Computed values

| compound | symmetry | case | experiment | theory | remark | result |
|---|---|---|---|---|---|---|
| Sc3GaAl4N8 | Cm | neutral vacancy on the N sublattice (site 2 of 8), 32-atom supercell | - | DD-r²SCANH | - | calculated gap between filled and empty levels 0.000 eV |
| Cd5Se3Te2 | I-4m2 | neutral vacancy on the Se sublattice (site 2 of 2), 30-atom supercell, referenced to the pure elements | - | DFT-HSE06 | doubtful: it includes the strain energy of another functional's geometry | formation energy 2.78 eV |
| Mg2HfO4 | I41/amd | neutral vacancy on the O sublattice, 28-atom supercell, referenced to the pure elements | - | DFT-HSE06 | doubtful: two programs disagree under PBEsol | formation energy 6.83 eV |
| WV3Se8 | - | neutral vacancy on the vanadium sublattice (site 3 of 3) in a sheet, 36-atom supercell, referenced to the pure elements | - | DFT-r2SCAN | doubtful: it includes the strain energy of another functional's geometry | formation energy 5.24 eV |
| WV2O6 | P42/mnm | - | ordered moment = 0.9 μB (for V, neutron powder diffraction) | LDA+U | - | largest spin moment on one atom 1.750 μB |
| GaO | Immm | (010) facet, film 4.0 angstroms in thickness | - | HISS | - | calculated smallest direct gap 4.324 eV |
| TiIr2In | P4/mmm | - | - | DFT (LDA) | - | density of states within about 0.4 eV of the Fermi level 0.480 states/eV per atom |
| Sr4SeSI4 | C2/m | - | - | vdW-DF-C09 | - | calculated band gap 2.80 eV |
| CaAuIn | Pnma | - | - | DFT (LDA) | - | density of states within about 0.4 eV of the Fermi level 0.469 states/eV per atom |
| PtCu3 | R-3m | - | - | r²SCAN+D3(BJ)-ATM | - | volume 12.6 Å³ per atom |
| Ba2Sr6Ca | C2/m | - | - | optPBE-vdW | - | density of states within about 0.2 eV of the Fermi level 1.389 states/eV per atom |
| ZrSnTe4 | P2/m | - | - | DFT (LDA) | - | formation energy -0.47 eV per atom |
| Heusler MnCo2Ge | - | As-for-Co substitution, x_As = 12.5% | - | DFT-r2SCAN | - | lattice constant a 5.822 Å; mean distance from the doped site to its 8 nearest neighbours 2.614 Å; change in volume per atom 7.398 % |
| Au5Ag2 | C2/c | (001) facet, film 11.2 angstroms in thickness | - | DFT-HSE06 | - | work function 4.62 eV |
| RbSc5Te4Se4 | Cm | - | - | DFT-r2SCAN | - | formation energy -1.71 eV per atom |
| BaAuIn2Ge | I4mm | Mg substituting for In, 1 in 10 | - | PET-OMat-S (machine-learned potential) | - | substitution energy -0.20 eV |
| TiCo6Al5 | Cmmm | - | - | DFT-PBEsol | - | density of states within about 0.4 eV of the Fermi level 0.613 states/eV per atom |
| AuInSn | F-43m | - | - | optB88-vdW | doubtful | density of states within about 0.4 eV of the Fermi level 0.352 states/eV per atom |
| Mg3Sn5O8 | Cmm2 | 2D sheet, thickness 1 layer | - | DFT (LDA) | - | electron effective mass 0.68 electron masses |
| BaAl2Ti2O8 | P-3 | (10-11) facet, film 8.2 angstroms in thickness | - | DFT-HSE06 | - | surface energy 0.78 J/m² |
| scheelite GdVO4 | - | (001) facet, film 11.3 angstroms in thickness | - | BEEF-vdW | - | ionization energy 7.45 eV |
| Mg3S2Te | Cm | - | - | PET-MAD-S 1.6 (machine-learned potential) | - | shear modulus (Hill average) 18.53 GPa; Young's modulus (Hill average) 49.36 GPa; highest zone-centre vibration of the computed cell 356.8 cm⁻¹; Poisson's ratio (Hill average) 0.332; longitudinal speed of sound in a polycrystal 5.111 km/s; transverse speed of sound in a polycrystal 2.563 km/s |
| ilmenite-type ZnTiO3 | R-3 | - | band gap = 3.1 eV | PBEsol+U | - | calculated widest gap near the Fermi level 3.415 eV; calculated gap between filled and empty levels 3.415 eV |
| CuAgGe2P2S2 | Pm | - | - | DFT-r2SCAN | - | density 4.564 g/cm³; mean distance to the nearest neighbour 2.249 Å; mean distance from Cu to its 4 nearest neighbours 2.296 Å; mean distance from Ag to its 4 nearest neighbours 2.444 Å |
| CdAlAsSe | R3m | (11-20) facet, film 6.2 angstroms in thickness | - | LAK | doubtful: it includes the strain energy of another functional's geometry | surface energy 0.59 J/m² |
| Mg2Pt5As2 | P4/mmm | - | - | DFT-PBEsol | doubtful: the cell is unstable against strain in DFT | elastic constant C11 209.8 GPa; elastic constant C12 86.85 GPa; elastic constant C13 150.6 GPa; elastic constant C33 216.9 GPa; elastic constant C44 -18.97 GPa |
| KBiSSe | R3m | neutral S-on-Se antisite, 28-atom cell, from the pure elements | - | DFT (LDA) | doubtful: it includes the strain energy of another functional's geometry | formation energy -0.12 eV |
| B4C | Cm | Ge-for-C substitution (site 1 of 3), site fraction 1/12 | - | DFT-r2SCAN | - | lattice constant a 8.790 Å; lattice constant b 5.633 Å; lattice constant c 5.189 Å; mean distance from the doped site to its 6 nearest neighbours 2.011 Å; change in volume per atom 3.243 % |
| CdHgZn2Te4 | R3m | Mg-for-Zn substitution (site 2 of 2), site fraction 1/8 | - | HSEsol | - | calculated widest gap near the Fermi level 1.121 eV; calculated gap between filled and empty levels 1.121 eV |
| PbCd3Se2Te2 | Cm | Sb-for-Se substitution (4-fold site), site fraction 1/8 | - | DFT-HSE06 | doubtful: a missing or small moment may come from starting with too little spin, or none | calculated widest gap near the Fermi level 0.697 eV; calculated gap between filled and empty levels 0.000 eV; net spin moment of the cell 0.000 μB; largest spin moment on one atom 0.000 μB |
| RbK2TiCl6 | R-3 | - | - | r²SCAN+D3(BJ)-ATM | - | magnetic moment 0.10 μB per atom |
| Ti11NbNi12Ag6 | Amm2 | - | - | DFT-r2SCAN | - | density of states within about 0.4 eV of the Fermi level 0.759 states/eV per atom |